Simulation summary

compound; symmetry; functional; volume [Å³ per atom]; lab value
Cs₂CdBrCl₃; Immm, #71; r2SCAN+rVV10; 35; -
Y₃Ni; Pnma, #62; r2SCAN; 27; -
Ni₈P₂S; C2/m, #12; r2SCAN; 11; -
Y₇Ir₂S₂; Imm2, #44; r2SCAN; 24; -
ordered La₃In₀.₇₅Ga₀.₂₅; P4/mmm, #123; r2SCAN; 32; -
ZrTa₂Nb₂; R3̄m, #166; r2SCAN; 19; -
BaFe₂(P₂O₇)₂; C2/c, #15; r2SCAN+U; 13; volume = 12.44 Å³/atom (298 K, diffraction)
SrBr2·2H2O; C2/c; r2SCAN; 15; -
C₆H₅FN₂O; P2₁/c, #14; r2SCAN+rVV10; 10; volume = 10.53 Å³/atom (293 K, diffraction)
UTeCl9; P-1; r2SCAN+rVV10; 29; -
Rb₄Np₃PuS₈; R3̄m, #166; r2SCAN+rVV10; 29; -
ordered Mg₁.₅Zn₁.₅Ag; Pmmm, #47; r2SCAN; 17; -